First-principles data

| crystal | symmetry | system | method | remark | result | measured |
|---|---|---|---|---|---|---|
| gadolinium vanadate (GdVO₄) | I4₁/amd, tetragonal | - | vdW-DF3-opt2 | - | isotropic shear modulus 46.2 GPa; isotropic modulus of elasticity E 124 GPa; Poisson's ratio (polycrystalline average) 0.340; elastic tensor component C11 235 GPa; elastic tensor component C12 44.7 GPa; elastic tensor component C13 81.5 GPa | - |
| C40 niobium disilicide | P6₂22, hexagonal | - | PET-MAD (a learned potential that was trained on r2SCAN), at its own relaxed structure and not DFT's | - | volume per atom 14.5 Å3/atom | volume = 14.60 Å³/atom (diffraction) |
| cubic Laves phase LuAl₂ | Fd-3m, cubic | - | GGA-PBE | - | volume per atom 19.4 Å3/atom | - |
| calcium gallate (CaGa₂O₄) | Pna2₁, orthorhombic | - | revPBE | of the electrons alone, at long wavelengths | refractive index n 1.87; birefringence Δn 0.0464 | CaGa2O4 (phase not stated): refractive index = 1.751 (at 589 nm, least principal value) |
| lutetium nitride (LuN) | Fm-3m, cubic | on the r2SCAN structure | LC-ωPBE | - | calculated direct band gap 6.23 eV | smallest direct gap = 1.55 eV (optical absorption edge) |
| Ho1 Ni1 Sb1 | F-43m, cubic | - | HSE06+D3 | 4f levels left out | calculated VBM–CBM gap 0.46 eV | band gap = 0.15 eV (thermal activation gap) |
| β-silver molybdate | - | - | HSE06+D3 | D3 may have made this false | calculated direct band gap 3.66 eV | optical gap = 3.38 eV (the highest of five samples, the lowest being 3.30 eV, at an unstated temperature, by diffuse reflectance, on a powder) |
| skutterudite CeFe₄P₁₂ | - | - | rVV10 | - | spin moment of cerium 0.00 Bohr magnetons | - |